When CaCoNiGe2 [I-4m2] is calculated with PBEsol (remark: without LO-TO splitting), the top optical phonon is 279 cm⁻¹. We ran PBEsol on BaCrS2 [P4/nmm, no. 129] (90° magnetic spiral) and found that its mean distance to the nearest neighbour is 2.539 Å. Measurements on unstrained Pu2O3 (P-3m1) find a volume of 15.10 Å³/atom (diffraction). When hexagonal plutonium sesquioxide ([11-20] axis strained uniaxially by +3.6%) is calculated with r2SCAN, the volume is 14.8 Å³ per atom. We ran PBEsol on GaSeO [P1] and found that its energy of formation is -1.05 eV per atom. Measurements on CsSnF3 (P21/c) find a volume of 22.72 Å³/atom (296 K, diffraction). We ran r2SCAN on cesium tin fluoride [R3c, no. 161] and found that its volume is 22.8 Å³ per atom. When Ti2Fe2RhCuAl2 [P-4m2, no. 115] is calculated with PBEsol, the volume is 12.7 Å³ per atom. We ran r2SCAN on Ti5ZnGa2 [I4/mmm, no. 139] and found that its lattice constant a is 4.003 Å, its lattice constant c is 15.82 Å, its density is 5.820 g/cm³ and its mean distance to the nearest neighbour is 2.790 Å. When TaV2Mo3 [I4/mmm, no. 139] is calculated with r2SCAN, the volume is 15.1 Å³ per atom. We ran PBEsol on cubic perovskite BaFeO3 ([111] axis strained uniaxially by +1.2%) and found that its density of states within about 0.2 eV of the Fermi level is 0.232 states/eV per atom, its spin polarisation near the Fermi level is -20.37 %, its largest spin moment on one atom is 2.844 μB, its energy relative to the unstrained cell is 1.402 meV/atom and its uniaxial stress, positive in tension is 3.382 GPa. We ran SOGGA on CN2OS2 [P212121] and found that its mean electron mass is 2.38 electron masses. We ran LDA (VWN) on BaAl2HfO6 [R-3, no. 148] and found that its calculated smallest direct gap is 3.877 eV. When Na2ZnSiTe4 [I-4, no. 82] (under 2 GPa pressure) is calculated with r2SCAN, the elastic constant C44 is 13.35 GPa. In the lab, Ga2Te5 (I4/m) shows a smallest direct gap of 1.36 eV (film, optical absorption corrected for scattering). We ran r2SCAN+D3(BJ) on digallium pentatelluride [Cmc2_1, no. 36] ([100] axis strained uniaxially by -0.8%) and found that its calculated smallest direct gap is 1.029 eV. When Cu2MnSiSSe3 [Cm] is calculated with r2SCAN, the bulk modulus is 71 GPa. We ran PBEsol on NaAlSe2 [P-3m1, no. 164] and found that its hole mass (harmonic mean over directions) is 0.524 m_e, its shear modulus (Hill average) is 31.02 GPa, its Young's modulus (Hill average) is 77.38 GPa, its elastic constant C11 is 112.0 GPa and its elastic constant C12 is 36.82 GPa. When TiGa7 [Fm-3m, no. 225] (biaxial ε∥ = +1%, (001) plane) is calculated with r2SCAN, the density of states within about 0.2 eV of the Fermi level is 0.507 states/eV per atom, the energy relative to the unstrained cell is 1.414 meV/atom and the mean in-plane stress, positive in tension is 1.212 GPa. We ran PBEsol on LaPt2As [I-42d] and found that its energy of formation is -0.71 eV per atom. We ran BLYP+D3 on LuAgS2 [I4_1md, no. 109] (remark: doubtful) and found that its volume is 20.9 Å³ per atom. We ran PET-MAD-S 1.6 (machine-learned potential) on Cu3PTe4 [I-42m, no. 121] (remark: without LO-TO splitting) and found that its top optical phonon is 292 cm⁻¹. When Cu2Au3Sn [Cmmm, no. 65] is calculated with PBEsol, the density of states within about 0.2 eV of the Fermi level is 0.292 states/eV per atom, the shear modulus (Hill average) is 23.20 GPa, the Young's modulus (Hill average) is 65.96 GPa, the Poisson's ratio (Hill average) is 0.422, the longitudinal speed of sound in a polycrystal is 3.452 km/s and the transverse speed of sound in a polycrystal is 1.270 km/s. We ran PET-OMat-S (machine-learned potential) on bismuth niobate [Cmc2_1, no. 36] ([010] axis strained uniaxially by -1%) and found that its energy relative to the unstrained cell is 0.373 meV/atom and its uniaxial stress, positive in tension is -0.804 GPa. When plattnerite (lead dioxide) (biaxial ε∥ = +1%, (001) plane) is calculated with PBEsol, the energy relative to the unstrained cell is 1.050 meV/atom and the mean in-plane stress, positive in tension is 1.441 GPa. We ran TASK on RbCdCl2Br [P4/mmm, no. 123] and found that its mean electron mass is 0.27 electron masses. We ran PBEsol on hexagonal URe2 (+3% [0001] uniaxial strain, lateral dimensions fixed) and found that its density of states within about 0.4 eV of the Fermi level is 1.797 states/eV per atom and its uniaxial stress, positive in tension is 9.478 GPa. When ZrTa3C4 [Pm-3m, no. 221] is calculated with HSE06, the energy of formation is -0.81 eV per atom. When Zr2CoIn8 [P4/mmm, no. 123] is calculated with PET-OMat-S (machine-learned potential) (remark: without LO-TO splitting), the top optical phonon is 198 cm⁻¹. We ran GW (G0W0@PBE) on Fe [Fm-3m] (+1.5% uniaxial strain along [111]) (remark: doubtful: the k-mesh, or the interpolation on it, may be too coarse) and found that its density of states within about 0.2 eV of the Fermi level is 1.607 states/eV per atom. When Pb3GeHg2Te6 [Cmmm, no. 65] is calculated with PBEsol, the volume is 29.9 Å³ per atom. When Al3BiTe2 [I4/mmm] (on the lattice of In3BiTe2) is calculated with r2SCAN, the density of states within about 0.2 eV of the Fermi level is 0.385 states/eV per atom. We ran HSE06 on Lu2GeSe [R-3m] and found that its elastic constant C33 is 127.0 GPa, its elastic constant C44 is 58.37 GPa, its Poisson's ratio (Hill average) is 0.212, its longitudinal speed of sound in a polycrystal is 3.942 km/s, its transverse speed of sound in a polycrystal is 2.383 km/s and its elastic Debye temperature is 273.0 K. We ran HSE03 on Co2Pt2Cu3 [C2/m, no. 12] and found that its net moment is 0.68 μB per atom. When Ag2CuF4 [Cmce, no. 64] (biaxial ε∥ = +1%, (001) plane) is calculated with SevenNet-0 (machine-learned potential) (remark: doubtful: it relaxed to a cell whose proportions differ from the given one's by over 8%), the volume is 16.3 Å³ per atom.